Computed values

crystal & space group & functional & volume [Å³/atom] & experiment \\
\hline
tetragonal La15CuO24 & I4/m & HSEsol & 16 & - \\
triclinic CsCa7W8O31F & P1 & r2SCANh & 14 & - \\
La4Ir9Si2 & P-3m1 & r2SCAN+rVV10 & 18 & - \\
trigonal B24SbAs23 & P31m & r2SCAN+rVV10 & 14 & - \\
triclinic La8PtTa6MoO32 & P1 & r²SCAN & 14 & - \\
rhombohedral MgSc7In23TcS48 & R3 & r²SCAN & 22 & - \\
hexagonal LiNd3SiS7 & P6_3 & r²SCAN & 22 & - \\
SnF4 & I4/mmm & r2SCAN+rVV10 & 13 & volume = 13.01 Å³/atom (diffraction) \\
Li4NiFeSc4O10 & C2/c & r2SCAN+U & 10 & - \\
hexagonal Nb2MnAl3 & P6_3/mmc & r²SCAN & 16 & - \\
trigonal YHf2N3 & P-3m1 & r²SCAN & 12 & - \\
KCoO2 & P63/mmc & r²SCAN & 11 & KCoO2 (P4/nmm): volume = 14.36 Å³/atom (diffraction) \\